First-principles data

Y6AlSi2 (P-62m); DFT-r2SCAN; volume: 26.3 Å3/atom
chalcopyrite BeSnP₂; HSE06+D3; volume: 18.9 Å3/atom
ordered CdTe₀.₅S₀.₅ (R3m); HSE06+D3; volume: 28.8 Å3/atom
Ca2VO3 (Immm); r2SCAN+U; volume: 12.3 Å3/atom
high-temperature cubic Ni₃Sn; DFT-r2SCAN; volume: 12.6 Å3/atom [measured: volume = 13.37 Å³/atom (diffraction)]
ludwigite-type Ni₂CrO₂(BO₃); r2SCAN+U; volume: 9.3 Å3/atom
praseodymium tantalum oxide (PrTa₃O₉) (P2₁/m); DFT-r2SCAN; volume: 13.0 Å3/atom [measured: volume = 12.88 Å³/atom (diffraction)]
intermetallic ZrCu (Cm); DFT-r2SCAN; volume: 17.4 Å3/atom